Q: What does DFT (LDA) give for cadmium tin antimonide (CdSnSb2) [I-42d]?
A: The V/N is 33 Å³ per atom.

Task: estimate the DFT-PBEsol result for WRu3 intermetallic [Pm-3m].
Answer: V/N 14 Å³ per atom

Task: estimate the DFT-PBEsol result for hafnium aluminum boride (Hf3Al4B2) [R32].
Answer: V/N 15 Å³ per atom

Task: estimate the SCAN0 result for rubidium cesium iridium chloride (Rb2CsIrCl6) [I4/m].
Answer: V/N 32 Å³ per atom

Task: estimate the DFT-PBEsol result for Sc2NbZn [P4/mmm] (-2.4% biaxial strain in the (100) plane).
Answer: V/N 18 Å³ per atom

Q: What does PET-MAD-S 1.6 (machine-learned potential) give for SrHgSn intermetallic [P63mc] (under uniaxial strain of +2% in the [0001] direction)?
A: The V/N is 30 Å³ per atom.

Task: estimate the SevenNet-0 (machine-learned potential) result for Al2Au2S3Se [P1].
Answer: V/N 20 Å³ per atom

Task: estimate the N12 result for Pt3RhCu2Al6 intermetallic [I4mm] (biaxial ε∥ = +1%, (001) plane).
Answer: V/N 14 Å³ per atom

Q: What does r2SCAN+D4 give for AlKO4Si [I-4] (biaxial ε∥ = +3.6%, (110) plane)?
A: The V/N is 16 Å³ per atom.
When unstrained AlKO4Si (P63) is measured, the volume is 14.32 Å³/atom (diffraction).

Task: estimate the DFT-r2SCAN result for sodium silver indium selenide (Na2AgInSe2) [P-6m2].
Answer: V/N 24 Å³ per atom

Task: estimate the PET-OMat-S (machine-learned potential) result for TaV2SiC4 [P3m1] (+2% biaxial strain in the (10-10) plane).
Answer: V/N 12 Å³ per atom

Q: What does GFN1-xTB (tight binding) give for AsGa4In3P6 [R3m] (biaxial ε∥ = +1.5%, (0001) plane)?
A: The V/N is 24 Å³ per atom.

Task: estimate the DFT-HSE06 result for W2N [P63/mmc] (+3% biaxial strain in the (10-10) plane).
Answer: V/N 12 Å³ per atom

Q: What does DFT-r2SCAN give for GeMgO6Sc2 [R-3]?
A: The V/N is 11 Å³ per atom.

Q: What does r2SCAN+D4 give for ClKO2 [Cmcm]?
A: The V/N is 17 Å³ per atom.
In the lab, ClKO2 (Cmcm) shows a volume of 18.07 Å³/atom (293 K, diffraction).

Task: estimate the DFT-r2SCAN result for CrB-type CoY [Cmcm].
Answer: V/N 21 Å³ per atom